Compound & Symmetry & Case & experiment & Functional & Remark & Result \\
\hline
Pb2OSe & Pmmn & - & - & r²SCAN & - & net magnetization 0.0 Bohr magnetons per atom \\
In2TeSe & R3m & - & - & HSE06 & - & computed min. direct gap 0.80 eV \\
D019 Al3Y & - & - & - & r²SCAN & - & elastic shear modulus 45 GPa; Young's modulus E 112 GPa \\
AgMg2GaS4 & I-42m & - & - & r²SCAN+rVV10 & - & K0 65 GPa \\
tetragonal Zn5Cu2Ru & I4/mmm, tetragonal & - & - & r²SCAN & - & formation enthalpy -0.1 eV atom⁻¹ \\
tetragonal In3Ti & I4/mmm, tetragonal & - & - & r²SCAN with the coupling to phonons & - & electronic heat capacity coefficient calculated with r2SCAN, after any correction for spin-orbit interaction 5.09 mJ/(mol K²) \\
orthorhombic AgPS & Pnma, orthorhombic & - & - & rev-vdW-DF2 & - & net magnetization 0.0 Bohr magnetons per atom \\
trigonal BeCaO2(01-12) & P3121, trigonal & - & - & r²SCAN & - & surface energy γ 1.4 J/m^2 \\
tetragonal SnAlCuSe4 & I-4, tetragonal & temperature: 300 & - & HSE06 & - & BTE-predicted c-direction phonon thermal conductivity κph at 300 K in HSE06 5.94 W m⁻¹ K⁻¹ \\
OII-HfO2 & - & - & HfO2 (P21/c): volume = 11.53 Å³/atom (diffraction) & r²SCAN & - & volume 10 Å3/atom \\
Ni4H & Pm-3m & - & - & r²SCAN & - & formation enthalpy 0.0 eV atom⁻¹ \\
DyTaO4 & C2/c & - & - & HSE06 & - & ρ_calc 9.24 g cm⁻³; decomposition energy (negative if stable) 6 meV per atom \\
tetragonal SnAu2Y2 & P42/mnm, tetragonal & - & - & r²SCAN & - & elastic shear modulus 36 GPa; Young's modulus E 96 GPa \\
SbAsSe3 & Pnma & (101) surface & - & r²SCAN+rVV10 & - & surface energy γ 0.3 J/m^2 \\
GdAuTe2 & C2/m & - & - & HSE06 & - & computed band-gap energy 0.7 eV \\
orthorhombic Hf4SrN6 & Cmcm, orthorhombic & - & - & HSE06 & - & computed min. direct gap 1.35 eV \\
orthorhombic CuLa2CsSe4 & Cmcm, orthorhombic & - & - & Boltzmann equation in r²SCAN & - & proportion of κL due to wave-like phonon tunnelling at 300 K (Boltzmann equation, r2SCAN) 8.64 %; highest-to-lowest directional ratio of lattice thermal conductivity κl at 300 K obtained by solving the BTE with r2SCAN force constants 1.65; lattice contribution to the thermal conductivity along the least conducting axis at 300 K, calculated by solving the BTE with the r²SCAN functional 1.30 W m⁻¹ K⁻¹; mean ratio of phonon line width to phonon frequency at 300 K (DFT-BTE, r2SCAN) 2.99 %; mean κ_lat at T = 300 K obtained by solving the phonon Boltzmann equation with r2SCAN force constants 1.64 W m⁻¹ K⁻¹ \\
NaC10NF14 & P-1 & - & - & HSE06 & - & computed band-gap energy 5.0 eV \\
orthorhombic Th5SiS4 & Immm, orthorhombic & - & - & r²SCAN & - & formation enthalpy -1.8 eV atom⁻¹ \\
rhombohedral NbHfC2 & R-3m, rhombohedral & - & - & r²SCAN, from the Fermi surface & - & ⟨ωp⟩ 5.84 eV \\
Co3Ni & Pm-3m & - & - & r²SCAN & - & volume 11 Å3/atom \\
Sr3Sc4O9 & R3 & - & - & r²SCANh & - & formation enthalpy -3.5 eV atom⁻¹ \\
orthorhombic CoNbSi(112) & Pnma, orthorhombic & without spin polarization & - & r²SCAN & - & surface energy γ 2.7 J/m^2 \\
monoclinic InAsTe3 & P21/m, monoclinic & - & - & rev-vdW-DF2 & - & net magnetization 0.0 Bohr magnetons per atom \\
CrB-type VB(130) & Cmcm, orthorhombic & - & - & PBEsol & - & WF 4.7 eV \\
Ba2RhAg & P63/mmc & - & - & r²SCAN & - & ρ(300 K) for 8 nm × 8 nm wire (r2SCAN, SOC-corrected where applicable) 66.2 μΩ cm; Drude relaxation time at 300 K (r2SCAN, with any spin-orbit correction) 49.4 fs; electrical resistivity due to phonon scattering at 77 K in the Ziman approximation, using r2SCAN with any correction for spin-orbit interaction 6.85 μΩ cm; Drude plasma frequency calculated with r2SCAN 1.82 eV; phonon-limited TCR at 300 K (r2SCAN, including any SOC correction) 0.340 % per K; resistivity anisotropy ρ_max/ρ_min (r2SCAN, with any spin-orbit correction) 1.62 \\
cubic OsMn & Pm-3m, cubic & - & - & r²SCAN & - & K0 260 GPa \\
orthorhombic InLaSrO4(100) & Pca21, orthorhombic & - & - & r²SCAN & - & ionization energy 4.4 eV \\
tetragonal SnIn2Se & I-42d, tetragonal & - & - & Boltzmann equation in r²SCAN+rVV10 & without scattering by electrons & highest-to-lowest directional ratio of lattice thermal conductivity κl at 300 K obtained by solving the BTE with r2SCAN force constants 1.10; lattice contribution to the thermal conductivity along the least conducting axis at 300 K, calculated by solving the BTE with the r²SCAN functional 3.71 W m⁻¹ K⁻¹; mean κ_lat at T = 300 K obtained by solving the phonon Boltzmann equation with r2SCAN force constants 3.95 W m⁻¹ K⁻¹ \\
orthorhombic GaNi2Er6 & Immm, orthorhombic & - & - & r²SCAN & 4f moments left out & net magnetization 0.0 Bohr magnetons per atom \\
rhombohedral HoCe6O12 & R-3, rhombohedral & - & - & r²SCAN & - & formation enthalpy -3.8 eV atom⁻¹ \\
tetragonal Ga3Nb5(210) & I4/mcm, tetragonal & - & - & r²SCAN & - & WF 4.2 eV \\